Measurements on unstrained ZrSiO4 (zircon) find a refractive index of 1.923 (at 589 nm, 293 K, birefringent crystal). Calculations on scheelite-type ZrSiO$_{4}$ ((001) in-plane biaxial strain of +2.4%) with HSE06+BSE yield a binding energy of the lowest Q = 0 exciton of 0.803 eV, an E$_{X}$ (lowest bright state) of 5.053 eV and a BSE refractive index at 589 nm of 2.131.
In experiments on ZnO (P63mc), the band gap is 3.35 eV (300 K). Calculations on ZnO (space group I4/m, no. 87) with PBEsol yield a calculated band gap of 1.10 eV.
Calculations on K$_{2}$PbBr$_{4}$ (space group C2/m, no. 12) with PET-MAD-S 1.6 (machine-learned potential) (remark: without LO-TO splitting) yield a highest phonon wavenumber at q = 0 (without LO–TO splitting) of 141 cm-1.
With PBEsol, we obtain for Pd$_{7}$Zn (space group Fm-3m, no. 225) a minimum optical phonon frequency ω$_{min}$ at the Γ point (imaginary modes negative) of 89.11 cm-1.
Calculations on LiScNiSi (space group F-43m) with HSE06 yield an effective mass of electrons of 0.63 mₑ.
Calculations on Sc$_{2}$GaN$_{3}$ (space group Immm, no. 71) ((001) in-plane biaxial strain of +1.2%) with HSE06 yield a calculated band gap of 2.00 eV.
Calculations on Sn4Si3GeSe12 (space group P1) with r2SCAN+rVV10 yield an effective mass of electrons of 1.08 mₑ.
Measurements on BiOI (P4/nmm) find a volume of 24.16 Å³/atom (diffraction). With PBEsol+D3, we obtain for tetragonal BiOI (space group P4/nmm, no. 129) a mean atomic volume of 23.2 Å³/atom.
Calculations on RbAgNa2SeS (space group Imm2) with vdW-DF2 yield a mean atomic volume of 28.0 Å³/atom.
With SCAN, we obtain for InAsO$_{2}$ (space group R-3m, no. 166) a density of states within about 0.2 eV of the Fermi energy of 0.139 states/eV per atom.
Calculations on In$_{6}$AlP$_{7}$ (space group R3m, no. 160) with LDA (remark: doubtful: it includes the strain energy of another functional's geometry) yield a formation energy per atom of -0.26 eV/atom.
With PBEsol, we obtain for BaRuP (space group P4/nmm, no. 129) (remark: without LO-TO splitting) a highest phonon wavenumber at q = 0 (without LO–TO splitting) of 370 cm-1.
With PET-OMat-S (machine-learned potential), we obtain for Ti$_{2}$In (space group Cmcm, no. 63) ((001) in-plane biaxial strain of -1.5%) (remark: without LO-TO splitting) a highest phonon wavenumber at q = 0 (without LO–TO splitting) of 275 cm-1.
With PET-OMAD-S (machine-learned potential), we obtain for Hf$_{2}$Nb$_{2}$VN$_{5}$ (space group P3m1, no. 156) a minimum optical phonon frequency ω$_{min}$ at the Γ point (imaginary modes negative) of 74.85 cm-1.
Calculations on ZrTiC2 (space group P-3m1) with r²SCAN yield a density ρ of 5.872 g/cc, a mean nearest-neighbour (NN) spacing of 2.209 Å, a cell length a of 3.278 Å, a c-axis length of 9.917 Å and an average distance from the C site to its 6 nearest neighbors of 2.241 Å.
With PBEsol, we obtain for Na$_{2}$GaAlO$_{4}$ (space group I-4, no. 82) a bulk modulus B of 76 GPa.
Calculations on CrPdFe$_{3}$Ni (space group R3m, no. 160) with PBEsol (remark: doubtful: the cells may be in different spin or electronic states, so their differences needn't come from the stated change) yield a net magnetization of 0.75 Bohr magnetons per atom.
Calculations on SrPt$_{2}$Au$_{3}$ (space group P6/mmm, no. 191) with BEEF-vdW yield a density of states within about 0.2 eV of the Fermi energy of 0.350 states/eV per atom, a Hill-averaged shear modulus G$_{H}$ of 37.59 GPa, a modulus of elasticity (Hill average) of 100.2 GPa, a C$_{11}$ of 133.3 GPa, a C$_{12}$ of 72.23 GPa and a C$_{13}$ of 75.89 GPa.
Calculations on Sc$_{3}$Zn$_{2}$Ga (space group P-3m1, no. 164) ((0001) in-plane biaxial strain of -0.8%) with LDA yield a density of states within about 0.2 eV of the Fermi energy of 0.819 states/eV per atom.
With HSE06, we obtain for HfZrCSb (space group P6$_{3}$mc, no. 186) a density of states within about 0.2 eV of the Fermi energy of 0.392 states/eV per atom.
With BEEF-vdW, we obtain for TiV2Si6 (space group C222) (on the lattice of TiNb2Si6) a density of states within about 0.2 eV of the Fermi energy of 0.387 states/eV per atom.
Calculations on ScZnAlO$_{4}$ (space group R3m, no. 160) with PBEsol (remark: without LO-TO splitting) yield a highest phonon wavenumber at q = 0 (without LO–TO splitting) of 695 cm-1.
Calculations on CsBi$_{2}$F$_{7}$ (space group Cmmm, no. 65) with r2SCAN+D4 yield a calculated band gap of 4.14 eV.
Calculations on L12 ZrRh$_{3}$ (+3.6% (111) biaxial strain, out-of-plane dimension fixed) with PET-MAD-S 1.6 (machine-learned potential) yield a total energy per atom referenced to zero strain of 56.31 meV atom⁻¹ and an average in-plane stress (tensile positive) of 15.02 GPa.
With PBEsol, we obtain for Zn4S2SeTe (space group R3m) (remark: doubtful: the gap is so narrow that the bands may be inverted) a m$_{h}$* (harmonic average over directions) of 0.231 mₑ.
Calculations on CuAl$_{2}$PS$_{2}$ (space group I-4m2, no. 119) with PBEsol yield a minimum optical phonon frequency ω$_{min}$ at the Γ point (imaginary modes negative) of 83.82 cm-1.
Calculations on ZnGeTe2 (space group P3m1) with HSE06 yield a calculated band gap of 1.54 eV.
Calculations on Na3AlAsP (space group C2/m) with r2SCAN+D3(BJ)-ATM yield a formation energy per atom of -0.66 eV/atom.
With r²SCAN, we obtain for Ca$_{2}$AuMg (space group P4/mmm, no. 123) a density of states within about 0.2 eV of the Fermi energy of 0.767 states/eV per atom, an average v$_{F}$ of 5.126 10⁵ m/s, a direction-averaged Drude plasma frequency of 5.323 eV, a Drude plasma frequency for light polarized in the basal plane of 5.489 eV, an intraband plasma energy for polarisation parallel to the c axis of 4.975 eV and a ρ × λ (directional average) of 11.96 10⁻¹⁶ Ω m².
With PBEsol, we obtain for Sr$_{2}$SnO$_{4}$ (space group Cmce, no. 64) ((100) in-plane biaxial strain of -2%) (remark: without LO-TO splitting) a highest phonon wavenumber at q = 0 (without LO–TO splitting) of 750 cm-1.
With r2SCAN+rVV10, we obtain for ScNbGe (space group P4/nmm, no. 129) a mean atomic volume of 18.8 Å³/atom.
With PET-MAD-S 1.6 (machine-learned potential), we obtain for Pd$_{2}$Zn$_{3}$ (space group R-3m, no. 166) a bulk modulus B of 118 GPa.